| Compound | Symmetry | System | lab value | Method | Remark | Result |
|---|---|---|---|---|---|---|
| OsTiTe | F-43m | - | - | BLYP | doubtful: the gap is so narrow that the bands may be crossed or inverted | calculated smallest direct gap 0.053 eV |
| Mo3V5 | P4/mmm | - | - | r²SCAN | - | density of states within about 0.2 eV of the Fermi level 1.044 states/eV per atom |
| A15 IrTi3 | - | - | volume = 15.71 Å³/atom (diffraction) | PET-MAD-S 1.6 (machine-learned potential) | - | volume 16 Å³ per atom |
| PbAlP | R3m | - | - | revTPSS | - | density of states within about 0.2 eV of the Fermi level 0.422 states/eV per atom |
| YAgSe2 | P2/m | - | - | GGA-PBEsol | - | lowest optical phonon at the zone centre (negative if imaginary) 49.53 cm⁻¹; mean electronic relative permittivity 8.632; long-wavelength refractive index (mean over directions) 2.938 |
| InFe2Nb | Fm-3m | (110) in-plane biaxial strain of +2%, no out-of-plane cell relaxation | - | r²SCAN | - | lowest optical phonon at the zone centre (negative if imaginary) 174.8 cm⁻¹ |
| L21 AlRu2Nb | - | biaxially strained by +1% in the (001) plane | - | rev-vdW-DF2 | without LO-TO splitting | highest zone-center phonon frequency 300 cm⁻¹ |
| Lu2Ba2O5 | P4/mmm | - | - | GGA-PBEsol | - | bulk modulus 105 GPa |
| GaPt2Sc | P4/mmm | - | - | HSE | - | density of states within about 0.2 eV of the Fermi level 0.272 states/eV per atom; mean Fermi velocity 8.388 10⁵ m/s; shear modulus (Hill average) 57.12 GPa; Young's modulus (Hill average) 153.8 GPa; elastic constant C11 216.0 GPa; elastic constant C12 164.7 GPa |
| AlIn3As2Sb2 | Pmm2 | - | - | r2SCAN+SOC | - | volume 30 Å³ per atom |
| Cd3PbS4 | Cm | - | - | r2SCANh | - | calculated smallest direct gap 2.866 eV |
| Cu3Mo | P4/mmm | - | - | r²SCAN | doubtful | resistivity from phonons at 300 K (along c) 18.63 μΩ cm |
| MoNb2 | I4/mmm | - | - | PET-OMAD-S (machine-learned potential) | - | bulk modulus 180 GPa |
| Lu3AlC | Pm-3m | on the lattice of Sc3AlC | - | HSE | - | calculated band gap 0.0 eV |
| Rh10SnPb | C2/m | -1% uniaxial strain along [100] | - | r²SCAN | - | lattice constant a 7.707 Å; lattice constant b 7.850 Å; lattice constant c 6.189 Å; density 12.64 g/cm³; mean distance to the nearest neighbour 2.686 Å; shortest distance from Rh to its first shell of neighbours 2.630 Å |
| Ga2AuLa | R-3m | - | - | PET-OMAD-S (machine-learned potential) | without LO-TO splitting | highest zone-center phonon frequency 177 cm⁻¹ |